PET-OMat-S (machine-learned potential) predicts that ordered BaPd2P0.5As1.5 [#99] (under biaxial strain of +2% in the (110) plane) has a volume of 22.9 Å³/atom.
SevenNet-0 (machine-learned potential) predicts that sulphur dioxide [#92] has a volume of 21.3 Å³/atom. When SO2 (Aea2) is measured, the volume is 18.45 Å³/atom (143 K, diffraction).